Comparing methods with experiment: lattice constant c

Ru2B3 (P63/mmc). Calculations give 12.78 Å with r²SCAN, 12.82 Å with GGA-PBE and 12.75 Å with GGA-PBEsol. Experiment gives 12.81 Å (hexagonal), 12.812 Å (W2B5 type, arc-melted, X-ray powder diffraction) and 12.812 Å (hexagonal).

Cu2CdGeSe4 (I-42m). Calculations give 11.24 Å with GGA-PBE. In the lab it is 11.053 Å (tetragonal stannite, diffraction) and 10.988 Å (stannite, 300 K).

Na2SrGeS4 (R3c). Calculations give 7.011 Å with GGA-PBE, 6.961 Å with PBE0, 6.805 Å with LDA, 6.962 Å with HSE and 6.948 Å with r²SCAN. Experiment gives 6.946 Å (296 K, diffraction).

Zr5SiSb3 (P63/mcm). Calculations give 5.735 Å with LDA. In the lab it is 5.793 Å (Mn5Si3 type, Si-filled).

Ti3GeC2 MAX phase. Calculations give 17.9 Å with GGA-PBE, 17.81 Å with r²SCAN, 17.78 Å with HSE, 17.54 Å with LDA and 17.71 Å with GGA-PBEsol. Measurements give 17.76 Å.

Mg2Ni3P (R-3m). Calculations give 10.85 Å with GGA-PBE and 10.75 Å with GGA-PBEsol. In the lab it is 10.961 Å (X-ray diffraction).

MgLaGa (P-62m). Calculations give 4.581 Å with GGA-PBEsol and 4.636 Å with GGA-PBE. Experiment gives 4.596 Å (diffraction).

chalcopyrite CdSiP2. Calculations give 10.48 Å with r²SCAN, 10.49 Å with HSE, 10.44 Å with r2SCAN-L, 10.58 Å with GGA-PBE and 10.5 Å with GGA-PBEsol. Experiment gives 10.423 Å (tetragonal), 10.431 Å (chalcopyrite, 298 K) and 10.44 Å.

Sc7CBr12 (R3). Calculations give 9.239 Å with r²SCAN. Experiment gives 9.203 Å (single crystal, X-ray diffraction).

Ba2ZnTeO6 (R-3m). Calculations give 28.72 Å with HSE. Experiment gives 28.692 Å (12-layer polytype, powder, 295 K, X-ray diffraction).

1T-HfS2 (P-3m1). Calculations give 5.756 Å with PBE+D3(BJ), 6.023 Å with HSE06+D3, 5.864 Å with r2SCAN+D3(BJ), 5.853 Å with rVV10 and 5.88 Å with r2SCAN+rVV10. Measurements give 5.88 Å (C6), 5.85 Å (CdI2 type) and 5.86 Å (1T layered).

PbSe2 (I4/mcm). Calculations give 7.738 Å with GGA-PBEsol and 7.804 Å with r²SCAN. Experiment gives 7.703 Å (powder X-ray diffraction).